Simulation summary

formula, space group, case, functional, remark, result, experiment
NpO5Se, P21/m, "two-dimensional crystal, thickness of 2 layers", rVV10, "doubtful: the run may have ended in a false, metastable or unconverged electronic or spin state", largest spin moment on one atom 0.779 μB, -
MgN5Ti4(010) surface, Immm, t_film = 4.2 Å, EV93, -, work function 2.03 eV, -
orthorhombic Cu2GeSe3(010) surface, -, t_film = 17.5 Å, GGA-PBEsol, -, calculated band gap 0.00 eV, bulk Cu2GeSe3 (Imm2): band gap 0.78 eV
AlHf2N MAX phase(11-20) surface, -, t_film = 7.9 Å, optB86b-vdW, -, density of states within about 0.2 eV of the Fermi level 0.610 states/eV per atom, -
Ba3FeN3, P63/m, "S_N, 1 out of 12", HSE, doubtful: it includes the strain energy of another functional's geometry, substitution energy -1.14 eV, -
RbS5Tl, Cm, "neutral Vac_Tl, 28 atoms per supercell", DD-RSH-CAM, -, calculated widest gap near the Fermi level 1.787 eV; calculated gap between filled and empty levels 1.712 eV; net spin moment of the cell 1 μB; largest spin moment on one atom 0.186 μB, -
Li2PbGeSe4, I-42m, "(100) surface, 6.8 Å film", HSE, -, electron affinity 4.10 eV, -
MnNi3Zn2(10-10) surface, P-3m1, t_film = 7.0 Å, HSE, -, magnetic moment 1.01 μB per atom, -
Sr2IrGa2, C2/m, -, GGA-PBEsol, -, formation energy -0.46 eV per atom, -
B5N3P2, Imm2, "neutral B-on-P antisite, 70-atom cell, from the pure elements", WC, doubtful: it includes the strain energy of another functional's geometry, formation energy 0.55 eV, -
Ba2BiLuO6, R-3, "Ge_Bi, 1 out of 4", HSE, -, calculated widest gap near the Fermi level 2.635 eV; net spin moment of the cell 1 μB; largest spin moment on one atom 0.142 μB, -
Cd2Mg2SeTe3, R3m, "neutral Se_i, 32 atoms per supercell", HSE, -, largest shift of a host atom 1.332 Å, -
PtTe5(100) surface, P2/m, t_film = 15.3 Å, GGA-PBEsol, -, calculated band gap 0.00 eV, -
CsK2O2Rh, I4/mmm, "neutral Vac_K, 30 atoms per supercell", r2SCAN+D3(BJ)-ATM, -, net spin moment of the cell 9 μB; largest spin moment on one atom 1.067 μB, -
CuFePt(100) surface, Imm2, t_film = 6.7 Å, GGA-PBEsol, -, mean distance to the nearest neighbour 2.515 Å; distance between the film's outermost nuclei 5.209 Å; shortest distance between two atoms 2.475 Å, -
FeGaMnNi, F-43m, -, r²SCAN, -, density of states within about 0.4 eV of the Fermi level 0.636 states/eV per atom; spin polarisation near the Fermi level 52.80 %; largest spin moment on one atom 3.184 μB; orbital moment of the most magnetic element 0.019 μB, -
B11 AuTi, -, "Bi_Ti, 1 out of 16", r2SCAN-L, doubtful: it includes the strain energy of another functional's geometry, substitution energy 1.85 eV, -
AtCl5La2, Pm, "neutral At_i, 32 atoms per supercell", r2SCAN+rVV10, -, net spin moment of the cell 1 μB; largest spin moment on one atom 0.482 μB, -
1T'-TaTe2, -, "I_Te (site 2 of 3), 1 out of 18", HSE06+D3(BJ), "doubtful: the cells may differ in a second way, such as a distortion that only some of them made, so their differences needn't come from the stated change", substitution energy -0.25 eV, -
AsIn4Sb3, C2/m, -, r²SCAN, -, volume 26.9 Å³ per atom, -
HgISbTe, Cm, "In_Hg, 1 out of 6", revTPSS, doubtful: it includes the strain energy of another functional's geometry, substitution energy 0.49 eV, -
Au4TiZn3, P4/mmm, "Ni_Au, 1 out of 16", r²SCAN, -, substitution energy 0.17 eV, -
AsHfPTi, P-6m2, -, TASK, -, density of states within about 0.4 eV of the Fermi level 0.323 states/eV per atom, -
CdO6Zn5, Cm, -, r²SCAN, -, lattice constant a 17.10 Å; lattice constant b 3.262 Å; lattice constant c 5.686 Å, -
Au2SeSiSrTe3, P1, -, PET-OMat-S (machine-learned potential), -, elastic Debye temperature 113.3 K, -
TaNbCo2Cu2, Cm, "neutral Cu vacancy (next to 1 Co and 5 Cu), 36-atom cell", r²SCAN, -, mean outward shift of the defect site's first shell of neighbours -0.122 Å; largest shift of a host atom 0.207 Å, -
Pb3SSe4Sn2(100) surface, I4/mmm, t_film = 8.5 Å, GGA-PBEsol, -, ionization energy 4.47 eV, -
Cd3K3Na3PbS12Sn2, C2, -, DFT-LDA, doubtful: it includes the strain energy of another functional's geometry, energy of mixing from KNaCdSnS4 and KNaCdPbS4 in the I-4 structure 0.170 meV/atom, -
Ti3Fe4Ga, P4/mmm, "(110) surface, 4.1 Å film", GGA-PBEsol, doubtful, surface energy 2.31 J/m², -
GdPtSi, I41md, "(110) surface, 7.2 Å film", GGA-PBEsol, -, work function 3.86 eV, -
Mg3Au4Sn, Im-3m, "Sb substituting for Sn, 1 in 4", HSE, -, substitution energy 0.41 eV, -
CaO7Sr2V2, Amm2, -, PET-OMAD-S (machine-learned potential), -, volume 11.8 Å³ per atom, -